Formula  Space group  System  Method  Remark  Result  observed
ZnSnGePBi  #1  -  r2SCAN meta-GGA  -  mean atomic volume 25.0 Å3/atom  -
VRu2Zn  Fm-3m  -  TM  doubtful: it includes the strain energy of another functional's geometry  formation energy -0.25 eV per atom  -
HfZrTiRuN₄  #10  1 + 1 superlattice  HSE06 hybrid DFT  -  computed electronic band gap 0.00 eV  -
hexagonal NbB₂  -  -  r2SCAN+SOC  -  mean atomic volume 9.2 Å3/atom  -
HfCrCu₆  #123  1 + 1 superlattice  PET-OMat-S (machine-learned potential)  -  bulk modulus B_0 118 GPa  -
LiCu₂Pd₂In  #44  1 + 1 superlattice  GGA-PBEsol  -  formation energy -0.27 eV per atom  -
LaAmI₆  #174  1 + 1 superlattice  GGA-PBEsol  -  net magnetic moment μ 0.75 μB per atom  -
fluorite-type SnO₂  -  -  PET-OMat-S (machine-learned potential)  -  G_H 44.00 GPa; Hill Young's modulus E_H 121.8 GPa; elastic constant C11 433.6 GPa; elastic constant C12 45.90 GPa; elastic constant C44 4.67 GPa; ν_VRH 0.384  SnO2 (P42/mnm): shear modulus 98 GPa (polycrystal, ultrasonic), Young's modulus 263 GPa (298 K), Poisson's ratio 0.29 (298 K)
Pd2AgAl  P4/mmm  -  r2SCAN meta-GGA  -  density ρ 9.586 g/cm^3; mean NN distance 2.647 Å; unit cell dimension a 2.917 Å; c 7.080 Å; average distance d_avg from Al to the 12 nearest atoms 2.686 Å  -
AgInSe₂  #166  -  HSE06 hybrid DFT  -  formation energy -0.44 eV per atom  AgInSe2 (I-42d): formation enthalpy -241.8 kJ/mol
ZnGa2Se4  P-42m  -  r2SCAN meta-GGA  -  mean atomic volume 24.0 Å3/atom  -
K₆OSeS  #156  1 + 1 superlattice  HSE06+BSE  -  binding energy E_b of the lowest-energy direct exciton 0.750 eV; E_X (lowest bright state) 2.148 eV  -